Task: estimate the B1WC result for ZnAlBS4 [No. 82].
Answer: computed minimum direct band gap 4.064 eV

Q: What does HISS give for Ta2TiVSi4 [No. 25] (remark: doubtful: it relaxed to a cell whose proportions differ from the given one's by over 8%)?
A: The computed E_gap is 0.00 eV.

Task: estimate the DFT (LDA) result for Zn2SnTe4 [No. 82] (remark: without LO-TO splitting).
Answer: highest-frequency Γ mode without LO–TO splitting 200 cm⁻¹

Task: estimate the r²SCAN+D3(BJ) result for W2Ti2S7Se [No. 156] (remark: without LO-TO splitting).
Answer: highest-frequency Γ mode without LO–TO splitting 427 cm⁻¹

Task: estimate the SevenNet-0 (machine-learned potential) result for CoIr3Sb4Se4 [No. 146].
Answer: formation energy -0.42 eV atom⁻¹

Q: What does DFT (r2SCAN) give for TiVMoRu [F-43m] (on the lattice of TiVMoCo)?
A: The mean density of states in a window of roughly ±0.2 eV centred on EF is 0.694 states/eV per atom, the mean Fermi velocity ⟨vF⟩ is 4.501 10⁵ m/s, the direction-averaged ωp is 6.359 eV and the (ρλ)_avg over directions is 6.784 10⁻¹⁶ Ω m².

Q: What does rSCAN give for CaPdAg4 [F-43m]?
A: The mean density of states in a window of roughly ±0.2 eV centred on EF is 0.260 states/eV per atom.

Task: estimate the DFT (LDA) result for Mn3BiI3 [No. 6] (remark: not the ground state).
Answer: atomic volume 32.2 Å^3/atom

Task: estimate the EAM (force field) result for Pt7Cu [No. 225].
Answer: atomic volume 14.5 Å^3/atom
In experiments on it, the volume is 14.77 Å³/atom (diffraction).

Q: What does DFT-PBEsol give for IrAgZn4Si2 [No. 187]?
A: The atomic volume is 15.1 Å^3/atom.

Q: What does LDA+SOC give for HgF [No. 139] (remark: without LO-TO splitting)?
A: The highest-frequency Γ mode without LO–TO splitting is 357 cm⁻¹.

Task: estimate the DFT-PBEsol result for NaBeAs [No. 129].
Answer: lowest zone-center optical phonon frequency (negative if imaginary) 101.3 cm⁻¹, direction-averaged optical dielectric constant 8.596 and directionally averaged long-wavelength refractive index 2.932